Simulation summary

AcH2 in Fm-3m | LDA+SOC | mean atomic volume 16.2 Å³ per atom
Ga2SeS in P3m1 | PET-MAD-S 1.6+D3(BJ) (machine-learned potential) | mean atomic volume 22.8 Å³ per atom
LiGaSe2 in P-4m2 | optB88-vdW | mean atomic volume 23.4 Å³ per atom; vs measured: LiGaSe2 (Pna21): volume = 22.98 Å³/atom (diffraction)
Ti2Sn3Se10 in C2/m | PBE+D3(BJ) | mean atomic volume 23.7 Å³ per atom
PdNiGeSi in P2_1 | PET-OMat-S (machine-learned potential) | mean atomic volume 14.5 Å³ per atom
SnSiGe2 in R3m | DFT (PBEsol) | mean atomic volume 24.8 Å³ per atom
Pt3PdBi8 in R-3 | DFT (PBE) | mean atomic volume 26.5 Å³ per atom
TaS4 in P4/mcc | DFT (PBEsol) | mean atomic volume 18.3 Å³ per atom
Bi4O4TeSe in Cmmm | DFT (r2SCAN) | mean atomic volume 19.5 Å³ per atom
MgCdZn2O4 in Amm2 | PET-OMat-S (machine-learned potential) | mean atomic volume 14.0 Å³ per atom
MnP-type IrSi in Pnma | DFT (LDA) | mean atomic volume 13.9 Å³ per atom; vs measured: volume = 13.99 Å³/atom (diffraction)
In4SbP3 in P-43m | MACE-MPA-0+D3(BJ) (machine-learned potential) | mean atomic volume 28.0 Å³ per atom
Nb2Ti2C3N in I4/mmm | MACE-MPA-0 (machine-learned potential) | mean atomic volume 10.6 Å³ per atom
HfZrN2S in Cm | DFT (r2SCAN) | mean atomic volume 14.1 Å³ per atom
ZnSO4 in I-4 | SevenNet-l3i5 (machine-learned potential) | mean atomic volume 15.9 Å³ per atom; vs measured: ZnSO4 (Pnma): volume = 11.55 Å³/atom (diffraction)
Ti5NbN6 in C2/m | DFT (PBEsol) | mean atomic volume 9.5 Å³ per atom
Zn3GaBN4 in Cc | PET-OMAD-S+D3(BJ) (machine-learned potential) | mean atomic volume 12.0 Å³ per atom
MnP-type NiSi in Pnma | MACE-MPA-0 (machine-learned potential) | mean atomic volume 12.1 Å³ per atom; vs measured: volume = 12.09 Å³/atom (diffraction)
BaLu2Zr in P-6m2 | PET-OMAD-S (machine-learned potential) | mean atomic volume 29.4 Å³ per atom
MoAlB MAB phase in Cmcm | DFT (r2SCAN) | mean atomic volume 11.6 Å³ per atom; vs measured: volume = 11.61 Å³/atom (diffraction)
ε-Au3In | PET-OMat-S (machine-learned potential) | mean atomic volume 18.9 Å³ per atom; vs measured: volume = 17.98 Å³/atom (diffraction)
MgCd2O3 in P3m1 | DFT (r2SCAN) | mean atomic volume 14.7 Å³ per atom
CoNiCu in P3m1 | SevenNet-0 (machine-learned potential) | mean atomic volume 11.3 Å³ per atom
CsMn2P2 in I4/mmm | MACE-MPA-0 (machine-learned potential) | mean atomic volume 21.5 Å³ per atom; vs measured: volume = 23.87 Å³/atom (diffraction)
zinc-blende CdTe | DFT (PBE) | mean atomic volume 36.3 Å³ per atom; vs measured: volume = 34.01 Å³/atom (diffraction)
Sb2Te3 in R-3m | PBE+D3(BJ) | mean atomic volume 31.2 Å³ per atom; vs measured: volume = 31.97 Å³/atom (302 K, diffraction)
příbramite (CuSbSe2) | DFT (PBE) | mean atomic volume 24.6 Å³ per atom
beta-Sn in I41/amd | DFT (PBE) | mean atomic volume 28.4 Å³ per atom; vs measured: volume = 27.06 Å³/atom (298 K, diffraction)
ZrN in P6_3/mmc | DFT (PBEsol) | mean atomic volume 11.8 Å³ per atom; vs measured: ZrN (Fm-3m): volume = 11.99 Å³/atom (diffraction)
Rb2SbCl6 in Fm-3m | PET-OMAD-S (machine-learned potential) | mean atomic volume 28.8 Å³ per atom; vs measured: volume = 28.96 Å³/atom (293 K, diffraction)
ScYSi2O7 in C2 | MS2 | mean atomic volume 12.2 Å³ per atom
AlGa2BN4 in Amm2 | PET-MAD-S 1.6+D3(BJ) (machine-learned potential) | mean atomic volume 9.6 Å³ per atom